Computed values

Pb3S2Se (C2/m) by PBE -> calculated energy band gap 0.4 eV
3C-GaP by PBE0@PBE -> calculated energy band gap 3.0 eV; vs experimental value: band gap = 2.26 eV (approximate)
B₆N₃AsP₂ (P31m) by GW (G₀W₀@PBEsol) -> calculated energy band gap 1.0 eV
SnZrS₄ (P2/m), 2D sheet, 3 layers by HSE06 -> calculated energy band gap 1.0 eV
W₂NbS₆ (Cm), 2D sheet, 2 layers by PBE+D3(BJ) -> calculated energy band gap 0.0 eV
orthorhombic GeS, 2D sheet, 1 layer by HSE06@PBE -> calculated energy band gap 2.4 eV; vs experimental value: GeS (Pnma): band gap = 1.6 eV (nanostructure, 60 layers, absorption edge)
MoW₃S₈ (Cm) by LDA -> calculated energy band gap 0.8 eV; vs experimental value: Mo0.25W0.75S2 (alloy, P63/mmc): band gap = 2.27 eV (1 layer, 300 K, scanning tunnelling spectroscopy)
SnGeSiN₄ (P2₁/m) by HSE06@PBE -> calculated energy band gap 2.9 eV
Sn₃SSeTe (P3m1), (112̄0) face, 8.5 Å film by HSE06 -> calculated energy band gap 1.3 eV
PbSi₅C₆ (Cm) by HSE06 -> calculated energy band gap 1.7 eV
SnSrS₃ (Pnma), (010) face, 7.7 Å film by r2SCAN -> calculated energy band gap 1.7 eV
Zn₂SrP₂ (C2/m) by r2SCAN -> calculated energy band gap 1.1 eV; vs experimental value: Zn2SrP2 (P-3m1): band gap = 1.7 eV (powder, diffuse reflectance)